First-principles data

Formula, Space group, System, Functional, Remark, Ionization energy [eV], experiment
(110) NiMg2Na2H6 surface, Pnma, "terminated by NaH over NaMg2H2, from the bulk band edges", HSE, -, 3.46, -
Cu2O (red copper oxide), Pn-3m, "(111) surface plane, terminated by O over 4 Cu, from the bulk band edges", HSE, -, 5.52, "ionisation energy 5.78 eV ((111) face, 90 K, 6 eV laser photoemission)"
(110) NbTbBa2O6 surface, I4/m, "terminated by O over 2 Ba, from the bulk band edges", HSE, 4f levels left out, 4.84, -
LiBa2ReN4, P21/m, "(100) surface, ending in 2 N over Ba, from the bulk band edges", HSE, -, 4.92, -